Calculated properties

According to HISS+SOC, Ca4GeTe5 (I4) has a calculated electronic band gap of 2.52 eV.
At the evGW@r²SCAN level, zinc-blende GaSb (F-43m) shows a calculated electronic band gap of 0.94 eV. Measurements on it find a band gap of 0.67 eV.
At the PET-MAD-S 1.6 (machine-learned potential) level, TiPbSe$_{3}$ (P$\bar{1}$, triclinic) shows a mean atomic volume of 26.2 A^3/atom.
At the AM05 level, NiRuSc$_{2}$ (P4/mmm, tetragonal) shows a mean density of states in a window of roughly ±0.2 eV centred on E$_{F}$ of 0.416 states/eV per atom.
According to r²SCAN, Zn$_{2}$Sc (P$\bar{3}$m1, trigonal) has a c-axis resistivity scaling figure of merit (ρ$_{0λ}$) of 9.988 10⁻¹⁶ Ω m².
According to LDA, Hf$_{3}$Sr$_{2}$S$_{8}$ (C2/m, monoclinic) has a mean atomic volume of 24.0 A^3/atom.
At the GGA-PBEsol level, W$_{3}$Nb (Immm, orthorhombic) (remark: without LO-TO splitting) shows a highest Γ-point phonon frequency of 263 cm-1.
According to DD-RSH-CAM, InSe (C2/m, monoclinic) has a calculated electronic band gap of 1.37 eV. Experiment gives InSe (phase not stated) a band gap of 1.3 eV (298 K, direct, bulk).
At the HSE06 level, W$_{2}$TaN$_{3}$ (R32, rhombohedral) shows a mean density of states in a window of roughly ±0.4 eV centred on E$_{F}$ of 0.379 states/eV per atom.
At the PET-MAD-S 1.6 (machine-learned potential) level, HgLi$_{2}$Se (Fm$\bar{3}$m, cubic) shows an E$_{form}$ of -0.74 eV per atom.
According to LDA, GaZr$_{2}$C (R$\bar{3}$m, rhombohedral) has a calculated electronic band gap of 0.00 eV.
At the r²SCAN level, Bi$_{2}$AlIn (P$\bar{4}$m2, tetragonal) shows a mean atomic volume of 35.3 A^3/atom.
According to GGA-PBEsol, CrB-type YGe (shear strain of +1.2% between the [010] and [100] directions) (remark: without LO-TO splitting) has a highest Γ-point phonon frequency of 212 cm-1.
According to GGA-PBEsol, scheelite-type VLuO$_{4}$ (+2.4% isotropic strain within the (110) plane) has a wavenumber of the lowest-lying optical phonon at the Brillouin zone centre (negative if imaginary) of 98.95 cm-1, an ε$_{∞}$ (isotropic average) of 5.261 and a long-wavelength index of refraction (isotropic average) of 2.294.
At the r²SCAN level, Bi$_{2}$AuNi (P$\bar{3}$m1, trigonal) (remark: doubtful) shows a mean Fermi velocity ⟨v$_{F}$⟩ of 6.563 10⁵ m/s.
At the r²SCAN+rVV10 level, In2PbBr6 (R3) shows a CBM effective mass of 0.98 mₑ.
According to OFR2, La2LuZr3Ga4 (C222) has a calculated electronic band gap of 0.00 eV.
According to GGA-PBEsol, PbHg$_{3}$Se$_{4}$ (P$\bar{4}$3m, cubic) has an E$_{form}$ of -0.19 eV per atom.
According to GGA-PBEsol, TaW$_{3}$GeSi$_{7}$ (P4mm, tetragonal) has a wavenumber of the lowest-lying optical phonon at the Brillouin zone centre (negative if imaginary) of 87.47 cm-1, a phonon-limited basal-plane resistivity at 300 K of 15.85 micro-ohm cm, a c-axis resistivity due to electron-phonon scattering at 300 K of 31.34 micro-ohm cm, a λ$_{ep}$ of 0.184 and a mean free path of electrons at 300 K of 17.37 nm.
At the r²SCAN level, Ti$_{2}$VSiC$_{4}$ (P3m1, trigonal) (remark: without LO-TO splitting) shows a highest Γ-point phonon frequency of 788 cm-1.
According to PET-OMAD-S+D3(BJ) (machine-learned potential), ClBr (P2$_{1}$/c, monoclinic) has a wavenumber of the lowest-lying optical phonon at the Brillouin zone centre (negative if imaginary) of 11.79 cm-1.
At the GLLB-SC level, SnZn4Se5 (Imm2) (+0.5% biaxial strain in the (001) plane) shows a calculated electronic band gap of 1.75 eV.
According to GGA-PBEsol, AlZn$_{2}$Ta (P4/mmm, tetragonal) (remark: without LO-TO splitting) has a highest Γ-point phonon frequency of 328 cm-1.
At the GGA-PBEsol level, Ni$_{2}$Mn$_{2}$Ba$_{2}$Sb$_{3}$As (C2, monoclinic) shows a bulk elastic modulus of 53 GPa.